Calculated properties

DFT-r2SCAN gives Mg6B2N in P-3m1 a volume of 15.6 Å³/atom.
r2SCAN+D4 gives Si3C2S2 in P42/nmc a volume of 14.5 Å³/atom.
DFT-HSE06 predicts that Ba2Bi2TiNb2O12 in R-3m has a volume of 14.3 Å³/atom.
DFT-r2SCAN predicts that Ir2LaB2 in Fddd has a volume of 15.3 Å³/atom.
DFT-r2SCAN predicts that Rh5RuZr2B in I4mm has a volume of 14.3 Å³/atom.
DFT-r2SCAN gives Al33Ga2Au10N35 in P3m1 a volume of 11.4 Å³/atom.
DFT-r2SCAN gives VAcO4 in I41/a a volume of 14.4 Å³/atom.
DFT-r2SCAN predicts that SnPd3Mg6 in P4/mmm has a volume of 18.4 Å³/atom.
DFT-HSE06 gives LiBO2 in I-42d a volume of 7.1 Å³/atom. Measurements on LiBO2 (P21/c) find a volume of 9.26 Å³/atom (diffraction).
DFT-r2SCAN gives pyrochlore dysprosium titanate a volume of 11.7 Å³/atom.
DFT-HSE06 predicts that CuGe2O5 in Pmma has a volume of 13.8 Å³/atom.
r2SCAN+U predicts that Sn4Cu3SrO12 in Im-3 has a volume of 11.4 Å³/atom.